Task: estimate the DFT (r2SCAN) result for PtSTe (F-43m).
Answer: density 7.797 g/cm³, mean distance to the nearest neighbour 2.503 Å, lattice constant a 10.65 Å and mean distance from the Pt site to its 3 nearest neighbours 2.420 Å

Task: estimate the MACE-MPA-0 (machine-learned potential) result for VAu5 (P4/mmm) (remark: not the ground state).
Answer: formation energy 0.00 eV/atom

Q: What does r2SCAN+D3(BJ) give for AcF2I (P-3m1) (remark: without LO-TO splitting)?
A: The highest zone-center phonon is 334 cm-1.

Q: What does DFT (r2SCAN) give for Cs2KRhH6 (Fm-3m)?
A: The calculated smallest direct gap is 3.043 eV.

Task: estimate the DFT (r2SCAN) result for dicalcium cuprate (Immm) (+1% uniaxial strain along [001]).
Answer: calculated band gap 0.00 eV
As measured, unstrained Ca2CuO3 (Immm) has a band gap of 1.7 eV (electron spectroscopy).

Q: What does SCAN give for Co3PtSi8 (Pm-3m)?
A: The calculated band gap is 0.00 eV.

Task: estimate the DFT-LDA result for CS14 (R-3m) (at 6 GPa).
Answer: volume 18.4 Å³/atom
Measurements on CS14 (R-3m) at ambient pressure find a volume of 25.30 Å³/atom (diffraction).

Q: What does r2SCAN+D3(BJ)-ATM give for SrCaAlNbO6 (F-43m)?
A: The static dielectric constant is 60.5.

Q: What does DFT (r2SCAN) give for ordered Ga0.5Al0.5N (R3m) (at 2 GPa)?
A: The volume is 10.8 Å³/atom.

Task: estimate the hybrid DFT (HSE06) result for Ti2AlN (P63/mmc) (+2% uniaxial strain along [1-100]).
Answer: volume 13.1 Å³/atom

Task: estimate the HSEsol result for ordered Mg2.5Cd0.5Pt2Au (I4/mmm) (at 5 GPa).
Answer: density of states within about 0.4 eV of the Fermi level 0.198 states/eV per atom

Q: What does DFT (PBEsol) give for EuMn2Bi2 (P-3m1) (remark: not the ground state)?
A: The density is 8.335 g/cm³, the mean distance to the nearest neighbour is 2.881 Å, the lattice constant a is 4.516 Å, the lattice constant c is 7.667 Å and the mean distance from the Bi site to its 4 nearest neighbours is 2.789 Å.

Q: What does LDA (VWN) give for Ba2Au2Sn (Immm) (-1.5% biaxial strain in the (100) plane)?
A: The density of states within about 0.2 eV of the Fermi level is 0.375 states/eV per atom.

Task: estimate the HSE06+D3 result for GaSCl (P21/m).
Answer: lowest optical phonon at the zone centre (negative if imaginary) 59.93 cm⁻¹

Task: estimate the PET-MAD-S 1.6+D3(BJ) (machine-learned potential) result for CdGaAlSTeSe2 (P1).
Answer: shear modulus (Hill average) 20.76 GPa, Young's modulus (Hill average) 52.74 GPa, highest zone-centre vibration of the computed cell 414.7 cm⁻¹, energy of mixing from CdGaAlSSe3 and CdGaAlSTe3 in the P1 structure 8.823 meV/atom, Poisson's ratio (Hill average) 0.270 and longitudinal speed of sound in a polycrystal 3.732 km/s

Q: What does DFT-LDA give for Lu6In2O (Fm-3m) (on the lattice of Y6In2O)?
A: The density of states within about 0.2 eV of the Fermi level is 0.864 states/eV per atom.

Q: What does SG4 give for Zr3TaN (Pm-3m) (on the lattice of Ti3TaN)?
A: The density of states within about 0.2 eV of the Fermi level is 0.481 states/eV per atom.

Task: estimate the hybrid DFT (HSE06) result for CuCdSn2Sb4 (I-4).
Answer: formation energy 0.00 eV/atom

Task: estimate the DFT (r2SCAN) result for V2CGe (R3m).
Answer: formation energy -0.53 eV/atom

Task: estimate the WC result for SrPtTe (I41md).
Answer: volume 26.3 Å³/atom

Task: estimate the MACE-MPA-0 (machine-learned potential) result for TaCu3 (I4/mmm) (on the lattice of TaNi3) (remark: without LO-TO splitting).
Answer: highest zone-center phonon 235 cm-1

Q: What does hybrid DFT (HSE06) give for ordered Sc0.25Ga0.25Al0.5N (Pmm2) (+2% biaxial strain in the (001) plane)?
A: The calculated band gap is 3.84 eV.

Q: What does HSEsol+SOC give for RuCuGa2 (P4/mmm)?
A: The density of states within about 0.2 eV of the Fermi level is 0.317 states/eV per atom and the mean Fermi velocity is 7.759 10⁵ m/s.

Q: What does DFT (PBEsol) give for wurtzite gallium(III) arsenide (P63mc)?
A: The volume is 22.7 Å³/atom.
In the lab, GaAs (F-43m) shows a volume of 22.59 Å³/atom (diffraction).

Task: estimate the DFT (PBEsol) result for TiWAl (I4mm).
Answer: resistivity times mean free path, ρλ (mean over directions) 11.32 10⁻¹⁶ Ω m², resistivity times mean free path, ρλ (in the basal plane) 8.972 10⁻¹⁶ Ω m², resistivity times mean free path, ρλ (along c) 23.70 10⁻¹⁶ Ω m² and Poisson's ratio (Hill average) 0.395

Task: estimate the optB88-vdW result for Au2CdSiTe4 (I-4).
Answer: volume 32.3 Å³/atom

Q: What does BEEF-vdW give for ordered TiZn0.75Hg0.25 (I4/mmm)?
A: The volume is 16.7 Å³/atom.

Q: What does PET-OMat-S (machine-learned potential) give for ordered AgInSe0.5S1.5 (Pm)?
A: The bulk modulus is 34 GPa.

Task: estimate the PBEsol+DMFT result for Fe2NiZnN (P4/mmm).
Answer: calculated band gap 0.00 eV

Task: estimate the DFT (r2SCAN) result for LiMgH3 (R3c).
Answer: lowest optical phonon at the zone centre (negative if imaginary) 202.9 cm⁻¹, mean electronic relative permittivity 3.605, long-wavelength refractive index (mean over directions) 1.899 and birefringence (extraordinary less ordinary index) 0.011

Task: estimate the DFT (r2SCAN) result for Mn4Pd3Pt (P4/mmm) (remark: not the ground state).
Answer: density of states within about 0.2 eV of the Fermi level 0.257 states/eV per atom and largest spin moment on one atom 4.239 μB

Q: What does DFT (PBEsol) give for YHfPdCu (F-43m)?
A: The bulk modulus is 116 GPa.